Simulation summary

DFT (r2SCAN) run on Mn3Fe5 (space group Cmmm) finished: G-modulus = 59 GPa, Young's modulus E = 151 GPa
DFT (r2SCAN) run on α2-trititanium aluminide finished: G-modulus = 65.3 GPa, Young's modulus E = 166 GPa; vs experimental value: shear modulus 59 GPa, Young's modulus 145 GPa (polycrystal, 298 K, stoichiometric binary)
DFT (r2SCAN) run on Sr5Cr3F19 (space group P1) finished: G-modulus = 23 GPa, Young's modulus E = 60 GPa
r²SCAN+rVV10 run on Sb2TeS2 (space group C2/m) finished: G-modulus = 12 GPa, Young's modulus E = 31 GPa
DFT (r2SCAN) run on V4SiC2 (space group Cmcm) finished: G-modulus = 127 GPa, Young's modulus E = 324 GPa
DFT (r2SCAN) run on Ti3AlC4 (space group Pm-3m) finished: G-modulus = 155 GPa, Young's modulus E = 384 GPa
r²SCAN+rVV10 run on Ag3ZrTe4 (space group P-43m) finished: G-modulus = 4 GPa, Young's modulus E = 12 GPa
DFT (r2SCAN) run on Li4Sr3Si2N6 (space group C2/m) finished: G-modulus = 67 GPa, Young's modulus E = 164 GPa
r²SCAN+U run on spinel MnFe2O4 (space group Fd-3m) finished: G-modulus = 65 GPa, Young's modulus E = 173 GPa
DFT (r2SCAN) run on Os3Rh (space group P-6m2) finished: G-modulus = 216 GPa, Young's modulus E = 545 GPa
r²SCAN+rVV10 run on LuAsP4 (space group P2_1/m) finished: G-modulus = 50 GPa, Young's modulus E = 123 GPa
DFT (r2SCAN) run on Mn5Ge (space group Cmmm), no spin finished: G-modulus = 47.6 GPa, Young's modulus E = 135 GPa
DFT (r2SCAN) run on hexagonal MnPtGa (space group P6_3/mmc) finished: G-modulus = 49 GPa, Young's modulus E = 132 GPa
DFT (r2SCAN) run on CaMgAg (space group Pnma) finished: G-modulus = 16.8 GPa, Young's modulus E = 44.4 GPa
DFT (r2SCAN) run on Ba2SrWO6 (space group Fm-3m) finished: G-modulus = 45.8 GPa, Young's modulus E = 121 GPa
DFT (r2SCAN) run on Mn3Ni9Ga4 (space group P4/mmm) finished: G-modulus = 70 GPa, Young's modulus E = 186 GPa
r²SCAN+rVV10 run on Ge3Se2S (space group P3m1) finished: G-modulus = 27 GPa, Young's modulus E = 66 GPa
DFT (r2SCAN) run on ditantalum pentoxide (Ta2O5) (space group Pnma) finished: G-modulus = 44 GPa, Young's modulus E = 117 GPa; vs experimental value: Ta2O5 (phase not stated): shear modulus 58 GPa (effective C44 of textured sputtered film, surface acoustic waves), Young's modulus 119 GPa (film, e-beam deposited on Co-Cr substrate)
DFT (r2SCAN) run on ZrNiIr (space group Imma) finished: G-modulus = 97 GPa, Young's modulus E = 254 GPa
DFT (r2SCAN) run on Lu3AlO6 (space group R-3) finished: G-modulus = 80 GPa, Young's modulus E = 209 GPa
DFT (r2SCAN) run on CaSi7P10 (space group P1) finished: G-modulus = 32 GPa, Young's modulus E = 79 GPa
r²SCAN+rVV10 run on FeOCl-type zirconium nitride iodide finished: G-modulus = 28 GPa, Young's modulus E = 69 GPa
DFT (r2SCAN) run on Cs3PSe4 (space group Pnma) finished: G-modulus = 5 GPa, Young's modulus E = 14 GPa
DFT (r2SCAN) run on PdNb3S6 (space group P6322) finished: G-modulus = 30 GPa, Young's modulus E = 81 GPa
r²SCAN+rVV10 run on W2TeSe3 (space group P3m1) finished: G-modulus = 37 GPa, Young's modulus E = 89 GPa
DFT (r2SCAN) run on Ruddlesden-Popper Ba2ZrO4 (space group I4/mmm) finished: G-modulus = 59 GPa, Young's modulus E = 152 GPa
DFT (r2SCAN) run on Ce3OsSi (space group Fmmm) finished: G-modulus = 30 GPa, Young's modulus E = 81 GPa
DFT (r2SCAN) run on LiPtH3 (space group Cmcm) finished: G-modulus = 15 GPa, Young's modulus E = 37 GPa
DFT (r2SCAN) run on rubidium difluorophosphate (RbPO2F2) (space group Pnma) finished: G-modulus = 9 GPa, Young's modulus E = 22 GPa
DFT (r2SCAN) run on Mn2Sn (space group P6_3/mmc) finished: G-modulus = 30 GPa, Young's modulus E = 79 GPa
DFT (r2SCAN) run on NiBe4Al (space group F-43m) finished: G-modulus = 152 GPa, Young's modulus E = 340 GPa
DFT (r2SCAN) run on ZrMn2 (space group P6_3/mmc) finished: G-modulus = 80 GPa, Young's modulus E = 182 GPa